| compound | space group | case | experiment | functional | remark | result |
|---|---|---|---|---|---|---|
| HfGeTiO₆ | Imm2, No. 44 | - | - | MACE-MPA-0 (machine-learned potential) | - | ΔHf -2.59 eV atom⁻¹ |
| manganese aluminium boride MAB phase | - | ferromagnetically ordered | - | PBE | - | net magnetization 0.15 μB/atom |
| rutile germanium(IV) oxide | - | -1.5% strain applied along the [001] axis | unstrained GeO2 (P42/mnm): volume = 9.26 Å³/atom (diffraction) | PET-OMAD-S (machine-learned potential) | - | volume per atom 9.4 Å3/atom |
| Ti₅HfC₃N₃ | Cm, No. 8 | - | - | PBEsol | - | ΔHf -1.45 eV atom⁻¹ |
| titanium(IV) oxide | Fd3̄m, No. 227 | (001) in-plane biaxial strain of +2.4%, no out-of-plane cell relaxation | unstrained TiO2 (anatase, I41/amd): hole mass = 0.8 m_e | LAK | doubtful | hole effective mass (harmonic mean over directions) 1.394 mₑ |
| K₈SeO₃ | Pm3̄m, No. 221 | - | - | PBEsol | - | hole effective mass (harmonic mean over directions) 4.314 mₑ |
| NbWGe₂Si₂ | P4mm, No. 99 | - | - | PET-MAD-S 1.6 (machine-learned potential) | - | ΔHf -0.20 eV atom⁻¹ |
| NbSi | Cmmm, No. 65 | - | - | PBEsol | without LO-TO splitting | highest phonon wavenumber at q = 0 (without LO–TO splitting) 407 cm^-1 |
| Sn₅Ge₃O₈ | Cm, No. 8 | P = 1 GPa | - | rev-vdW-DF2 | - | conduction-band effective mass 0.38 mₑ |
| Ge₂STe | Pm, No. 6 | +2% isotropic strain within the (001) plane | - | PBE | - | theoretical energy gap 0.41 eV |
| SnTiBa₄O₈ | C2/m, No. 12 | - | - | SevenNet-0 (machine-learned potential) | - | volume per atom 16.4 Å3/atom |
| NbNBr | Pmn21 | +1.5% uniaxial strain along [100] | - | r2SCAN+D3(BJ) | - | DOS within ~0.2 eV of EF 0.429 states/eV per atom; E_strained − E_unstrained 2.306 meV atom⁻¹; uniaxial tensile stress (negative in compression) 2.162 GPa |
| Ga2AlN2As | P3m1 | +2.4% uniaxial strain along [11-20] | - | MACE-MPA-0 (machine-learned potential) | - | volume per atom 14.5 Å3/atom |
| TaNbS2Te2 | P-6m2 | -3% biaxial strain in the (0001) plane | - | PBE+D3(BJ) | - | DOS within ~0.2 eV of EF 1.022 states/eV per atom; E_strained − E_unstrained 19.45 meV atom⁻¹; mean in-plane stress (negative in compression) -4.018 GPa |
| SnZnHf₄ | C2/m, No. 12 | +1.5% isotropic strain within the (001) plane | - | PET-OMat-S (machine-learned potential) | - | E_strained − E_unstrained 4.613 meV atom⁻¹; mean in-plane stress (negative in compression) 2.374 GPa |
| Ge2HfTiO6 | Pmm2 | - | - | SevenNet-0 (machine-learned potential) | - | ΔHf -2.30 eV atom⁻¹ |
| SnGeSb₄Te₈ | C2/m, No. 12 | - | - | PBE | - | shortest center-to-vertex distance in the Te coordination polyhedron 2.971 Å; d_max from Te to its first coordination shell 3.360 Å |
| molybdenum(IV) telluride | - | 2D sheet | - | PBE | - | hole effective mass (harmonic mean over directions) 0.681 mₑ |
| Ni₃Pt₃Fe₂ | P4̄m2, No. 115 | - | - | EAM (force field) | - | B0 195 GPa |
| SiSn | Fm3̄m, No. 225 | +1.5% isotropic strain within the (001) plane | - | WC | - | lowest ω_opt(Γ) (< 0 if imaginary) 169.8 cm^-1 |
| antiperovskite PbCa₃O | Pm3̄m, No. 221 | - | volume = 22.77 Å³/atom (diffraction) | PBEsol | - | volume per atom 22.1 Å3/atom |
| InAuCs₂Br₆ | Fm3̄m, No. 225 | P = 1 GPa | - | PET-OMat-S (machine-learned potential) | - | volume per atom 33.8 Å3/atom |
| Sc2V2NiCu | P4/mmm | - | - | PBEsol | - | ΔHf 0.02 eV atom⁻¹ |
| Sn3STe2 | P-3m1 | -2% uniaxial strain along [0001] | - | PBE | - | volume per atom 29.8 Å3/atom |
| MnP-type FeP | Pnma | +4.5% biaxial strain in the (001) plane | unstrained FeP (Pnma): ordered moment = 0.37 μB (for Fe, 4.2 K, Fe II site) | PBEsol | - | largest local magnetic moment (spin contribution) 0.693 Bohr magnetons; E_strained − E_unstrained 52.72 meV atom⁻¹; mean in-plane stress (negative in compression) 15.83 GPa |
| wurtzite BeTe | P63mc | -2.25% biaxial strain in the (0001) plane, other dimensions held | unstrained BeTe (zincblende, F-43m): band gap = 2.7 eV | WC | - | theoretical energy gap 1.82 eV |
| tungsten mononitride | P6₃mc, No. 186 | - | - | PBEsol | - | Debye temperature from elastic constants 342.0 K |
| antiperovskite MgCNi₃ | - | - | - | PBE | without LO-TO splitting | highest phonon wavenumber at q = 0 (without LO–TO splitting) 568 cm^-1 |
| P₃Sb | Pm, No. 6 | - | - | PBEsol | - | B0 53 GPa |
| α-elemental boron | R3̄m, No. 166 | -0.75% strain applied along the [11̄00] axis | - | PBEsol | without LO-TO splitting | highest phonon wavenumber at q = 0 (without LO–TO splitting) 1189 cm^-1 |
| Mo₃Sb₂ | R3̄m, No. 166 | P = 9 GPa | - | r2SCAN | - | ΔV/V -5.730 % |
| Pb2ZrFeO6 | Fm-3m | - | - | PET-OMat-S (machine-learned potential) | without LO-TO splitting | highest phonon wavenumber at q = 0 (without LO–TO splitting) 680 cm^-1 |